DFT results

formula & symmetry & theory & average volume per atom [Å³ per atom] & expt. \\
\hline
cubic perovskite PbSnO3 & Pm-3m & AM05 & 14 & PbSnO3 (Fd-3m): volume 15.39 Å³/atom (diffraction) \\